Calculated properties

We ran r2SCAN+rVV10 on MnNSbZr [P4/nmm] and found that its net spin moment is 0.00 μB/atom. When cesium thallium trichloride [Fm-3m] is calculated with r2SCAN+rVV10, the ρ_calc is 4.37 g/cc, the E_hull (compound itself excluded from the hull) is 18 meV per atom and the cohesive energy Ec is 3.03 eV per atom. As measured, LiCoPO4 (olivine, orthorhombic, Pnma) has an ordered moment of 3.54 μB (single crystal, for Co, 2 K, single-crystal neutron diffraction) and a saturation moment per atom of 0.5143 μB (along b, pulsed-field magnetization). When lithium cobalt(II) phosphate [Cc] is calculated with r2SCAN+U, the site magnetic moment (max.) is 2.53 μ_B, the saturation magnetization is 0.00 T and the energy of the lowest non-ferromagnetic order relative to the ferromagnetic state is -2 meV per magnetic atom. Measurements on PbWO4 (I41/a) find an optical gap of 4.3 eV (exciton peak from polarized reflectivity). When lead(II) tungstate [I41/amd] is calculated with HSE06, the calculated direct band gap is 4.67 eV. When I3KTi [Cmcm] is calculated with PBE, the ρ_calc is 3.99 g/cc, the E_hull (compound itself excluded from the hull) is 69 meV per atom and the cohesive energy Ec is 2.98 eV per atom. Experimentally, MgSiO3 (enstatite, Pbca) has a formation enthalpy of -1547.8 kJ/mol (298 K). When magnesium metasilicate [Cmme] is calculated with r²SCAN, the formation energy per atom is -3.00 eV per atom. When CuF7LiV [P-1] (element: Li) is calculated with r2SCAN+U, the average binding energy of the Li atoms is 5.41 eV per atom, the average open-circuit voltage (OCV) for full lithium removal is 5.41 V, the ΔV/V0 on Li insertion (V0 = volume of the Li-free host) is 1.2 %, the energy above competing phases after complete Li removal is 82 meV per atom and the V_avg for complete Li removal is 5.41 V. We ran r²SCAN on Hf3Ni2Os3B2 [Pmma] and found that its net spin moment is 0.00 μB/atom. When Ca2Ti5O12 [P-1] is calculated with r²SCAN, the calculated direct band gap is 3.07 eV. We ran HSEsol on BrCl2Sc2 [C2/m] and found that its calculated bandgap is 1.11 eV. We ran r2SCAN+U on FeKO6Si2 [Fdd2] and found that its V/N is 15.9 Å³ per atom. We ran PBE+U on CoF6Mn2 [C2/m] and found that its ρ_calc is 3.69 g/cc.